Within HSE06, cubic potassium tantalum oxide is found to have a formation energy of -2.7 eV/atom. In the lab, it shows a formation enthalpy of -1408 kJ/mol (perovskite, powder, calorimetry).